First-principles data

CdSnGeZnS4 (space group Pm) by r2SCAN -> formation energy -0.6 eV/atom
PdSn₂ (space group Fm3̄m, No. 225) by r2SCAN -> formation energy -0.3 eV/atom [measured: PdSn2 (I41/acd): formation enthalpy -150 kJ/mol (at 300 K, by direct drop calorimetry)]
Cu₂CdGeSeSTe₂ (space group Cm, No. 8) by BLYP (remark: doubtful: it includes the strain energy of another functional's geometry) -> formation energy -0.3 eV/atom
Ta₃W₅ (space group Cmmm, No. 65) by AM05 -> formation energy -0.1 eV/atom
Sc₃SeTe₂ (space group Immm, No. 71) by MACE-MPA-0 (machine-learned potential) -> formation energy -1.3 eV/atom
Pb₃Cl₃I₂Br (space group R3, No. 146) by LDA -> formation energy -1.1 eV/atom
TiRuRhGe (space group F-43m) by RPA@PBEsol (remark: doubtful: it includes the strain energy of another functional's geometry) -> formation energy -0.7 eV/atom
Sn₂S₃Te (space group Pm, No. 6) by PET-OMat-S (machine-learned potential) (remark: doubtful: it includes the strain energy of another functional's geometry) -> formation energy -0.3 eV/atom
NiInCu2 (space group I-4m2) by HSE06 -> formation energy -0.1 eV/atom
LiZrRuBi (space group F4̄3m, No. 216) by SCAN+rVV10 -> formation energy -0.5 eV/atom
CsCdP (space group P4/nmm, No. 129) by TM -> formation energy -0.4 eV/atom
Au₂ZnSnSe₃S (space group Cm, No. 8) by MS2 (remark: doubtful: it includes the strain energy of another functional's geometry) -> formation energy -0.2 eV/atom
Sc₂In₃Ga₃N₈ (space group P3m1, No. 156) by BLYP (remark: doubtful: it includes the strain energy of another functional's geometry) -> formation energy -0.5 eV/atom
RbCd₄P₂Sb (space group R3̄m, No. 166) by PBEsol -> formation energy -0.2 eV/atom
Mg₃Zn₄S₇ (space group R3m, No. 160) by PBEsol -> formation energy -1.1 eV/atom
Mg₅TaO₆ (space group C2/m, No. 12) by BLYP (remark: doubtful: a missing or small moment may come from starting with too little spin, or none) -> formation energy -2.4 eV/atom